Simulation summary

r²SCAN predicts that Ge3 Ni4 Sn1 (space group P21/m) has a mass per unit volume of 8.30 g/cm3, an energy above the convex hull of competing phases of 25 meV per atom, a cohesive energy per atom of 4.41 eV per atom and a N(EF) of 0.37 per eV per atom.
r²SCAN predicts that Al2 Li1 Pt1(111) (space group Fm-3m) has an E_vac − EF of 3.4 eV.
As measured, BN (cubic, F-43m) has an electron affinity of -0.3 eV. r2SCAN+rVV10 gives the (110) surface of BN (space group F-43m) an ionization potential (semilocal DFT) of 7.26 eV and an electron affinity at the semilocal level of 2.27 eV.
r2SCAN+rVV10 predicts that Cl6 Mg1 Pb1 (space group C2) has a ΔHf of -1.4 eV per atom.
r2SCAN+rVV10 predicts that Bi1 O4 Y1 (space group C2/c) has a calculated band-gap energy of 1.2 eV.
PBEsol gives Ca3 Cu4 Ge4 (space group Immm) a magnetic moment of 0.0 μB per atom.
r²SCAN gives H2 La2 Rb1 S2(01-13) (space group P-3m1) an E_vac − EF of 2.5 eV.
r²SCAN predicts that Si2 Tb1 Tc2(112) (space group I4/mmm) has an E_vac − EF of 4.3 eV.
VASP (PBEsol with hybrid band edges) predicts that WSe2 with 10^20.4 niobium dopant atoms per cubic centimetre, synthesized at 1000 °C with the anion share set to 0.85 has a base-10 logarithm of the hole concentration per cm³ of 20.40, a base-10 logarithm of the equilibrium solubility in cm⁻³ of 20.62 and a thermodynamic supersaturation of -0.126 eV.
r2SCAN-D4 predicts that the SnF6-pillared Ni(pyrazine)2 framework has an Eb(CO2) of 66.4 kJ mol⁻¹, an Eb(C2H2) of 60.0 kJ mol⁻¹ and a xenon binding strength of 31.1 kJ mol⁻¹.
As measured, Li3 N1 (P6/mmm) has a volume of 11.36 Å³/atom (diffraction). r2SCAN+rVV10 gives Li3 N1 (space group Pm-3m) a cell volume per atom of 14 Å^3/atom.
r²SCAN gives KBiIr2O6 (space group R-3) a ΔHf of -1.1 eV per atom.
r²SCAN predicts that La4 N1 Ni1 (space group Cmcm) has a ΔHf of -0.6 eV per atom.
r²SCAN gives Al4 H1 Ni5 Si6 (space group P1) (NSP calculation) a cell volume per atom of 13 Å^3/atom.
Our DFT code (PBE) predicts that the Σ5(210) symmetric tilt grain boundary of Mo doped with B has a separation work of 4.97 J m-2, a GB embrittlement potency of -1.01 eV per solute, a ΔE_seg of the most weakly bound solute of -3.55 eV and a grain boundary expansion of 0.467 angstrom.
r²SCAN predicts that Gd1 Ni1 Zn1 (space group P-62m) (remark: the magnetic order is undecided) has a magnetic moment of 0.0 μB per atom.
r²SCAN predicts that Mg1 Nd2 O6 Ti1(12-1) (space group P21/m) has a surface energy γ of 1.3 J m-2.
VASP (LDA) gives Ga knocked out of GaAs a return barrier of 0.331 eV and a relaxation volume of the pair of -2.91 Å³.
PBE predicts that B2 O1 Pd2 (space group I4/mmm) has a mass per unit volume of 5.87 g/cm3, an energy above the convex hull of competing phases of 236 meV per atom, a cohesive energy per atom of 5.34 eV per atom and a N(EF) of 0.06 per eV per atom.
r²SCAN predicts that Be2Si (space group Fm-3m) has a calculated band-gap energy of 0.0 eV.
Our DFT code (r2SCAN) gives the neutral OV center in 3C-SiC under (+0.8, +0.8, 0)% strain a zero-phonon energy E_ZPL of 1.377 eV, a Huang–Rhys S factor of 1.86, a τ_rad of 23.6 ns and a Stark-effect dipole Δpz of -1.62 D.
As measured, MgCl2 (R-3m) has a volume of 21.88 Å³/atom (diffraction). r2SCAN+rVV10 predicts that alpha-MgCl2 (space group R-3m) has a cell volume per atom of 24 Å^3/atom.
r²SCAN predicts that Ga7 Te8 Zn1(01-15) (space group R3m) has a surface energy γ of 0.2 J m-2.
HSE06 gives P3 Pr1 Zn3 (space group P63/mmc) (remark: 4f levels left out) a calculated smallest direct gap of 1.64 eV.